First-principles data

| crystal | space group | case | theory | remark | result | experiment |
|---|---|---|---|---|---|---|
| AlSn2VO8 | I-4 | - | PET-MAD-S 1.6 (machine-learned potential) | - | elastic tensor component C11 385.0 GPa; elastic tensor component C12 180.6 GPa; elastic tensor component C13 124.6 GPa; elastic tensor component C33 233.6 GPa; elastic tensor component C44 19.06 GPa | - |
| Au6GaSi2 | P-62m | - | PET-OMat-S (machine-learned potential) | - | elastic tensor component C11 118.4 GPa; elastic tensor component C12 119.7 GPa; elastic tensor component C13 104.7 GPa; elastic tensor component C33 136.3 GPa; elastic tensor component C44 0.60 GPa | - |
| TiRh2Al | P4/mmm | - | DFT (PBE) | doubtful: the cell is unstable against strain in DFT | elastic tensor component C11 289.8 GPa; elastic tensor component C12 127.3 GPa; elastic tensor component C13 157.9 GPa; elastic tensor component C33 265.9 GPa; elastic tensor component C44 92.81 GPa | - |
| Ti | Im-3m | - | DFT (PBE) | doubtful: the cell is unstable against strain in DFT | elastic tensor component C11 93.19 GPa; elastic tensor component C12 112.8 GPa; elastic tensor component C44 39.89 GPa | - |
| Pd | Fm-3m | - | DFT (PBE) | doubtful | elastic tensor component C11 203.4 GPa; elastic tensor component C12 154.0 GPa; Poisson's ratio from the Hill-averaged bulk and shear moduli 0.381; longitudinal wave speed cL in a polycrystal 4.464 km/s | C11 = 227.1 GPa (fcc, 298 K), C12 = 176.04 GPa (single crystal, 300 K), Poisson's ratio = 0.39 (296 K, annealed), longitudinal speed of sound = 4.68 km/s (polycrystal) |
| CuPtNiGa | F-43m | - | MACE-MPA-0 (machine-learned potential) | - | elastic tensor component C11 159.6 GPa; elastic tensor component C12 180.6 GPa; elastic tensor component C44 70.07 GPa | - |
| InAlO3 | R-3c | - | DFT (PBEsol) | doubtful | elastic tensor component C11 328.9 GPa; elastic tensor component C12 228.9 GPa | - |
| Mn3Co3Al2 | P-4m2 | - | PET-OMat-S (machine-learned potential) | - | elastic tensor component C11 89.92 GPa; elastic tensor component C12 114.7 GPa; elastic tensor component C13 96.86 GPa; elastic tensor component C33 163.3 GPa; elastic tensor component C44 96.20 GPa | - |
| ScBN2 | P3m1 | - | DFT (PBEsol) | doubtful: the cell is unstable against strain in DFT | elastic tensor component C11 -222.2 GPa; elastic tensor component C12 535.5 GPa; elastic tensor component C13 150.2 GPa; elastic tensor component C33 415.5 GPa; elastic tensor component C44 -124.7 GPa | - |
| Na2Te | P63/mmc | - | SevenNet-0 (machine-learned potential) | - | elastic tensor component C11 25.44 GPa; elastic tensor component C12 25.69 GPa; elastic tensor component C13 9.94 GPa; elastic tensor component C33 27.64 GPa; elastic tensor component C44 9.55 GPa | - |
| ScGaN2 | R-3m | at the lattice parameters of ScInN2 | DFT (PBEsol) | - | elastic tensor component C11 260.0 GPa; elastic tensor component C12 63.13 GPa; elastic tensor component C13 5.78 GPa; elastic tensor component C33 309.3 GPa; elastic tensor component C44 41.00 GPa | - |
| fcc In | - | - | SevenNet-l3i5 (machine-learned potential) | - | elastic tensor component C11 29.82 GPa; elastic tensor component C12 32.79 GPa; elastic tensor component C44 -0.84 GPa | - |